Calculated properties

Formula; Symmetry; Case; Functional; Remark; Mean atomic volume [Å3/atom]; experiment
monoclinic GeSiO4; C2; -; rigid-ion Morse (force field); -; 18; -
cubic chromium silicide CrSi; P213; -; AM05; doubtful; 12; volume 12.33 Å³/atom (diffraction)
Si3C; P3m1; at 1.5 GPa; DFT (PBEsol); -; 14; -
monoclinic Mg-Mn-Co-Ag compound MgMnCo2Ag2; P21/m; uniaxial strain ∥ [001]: -2.25%; SevenNet-l3i5 (machine-learned potential); -; 14; -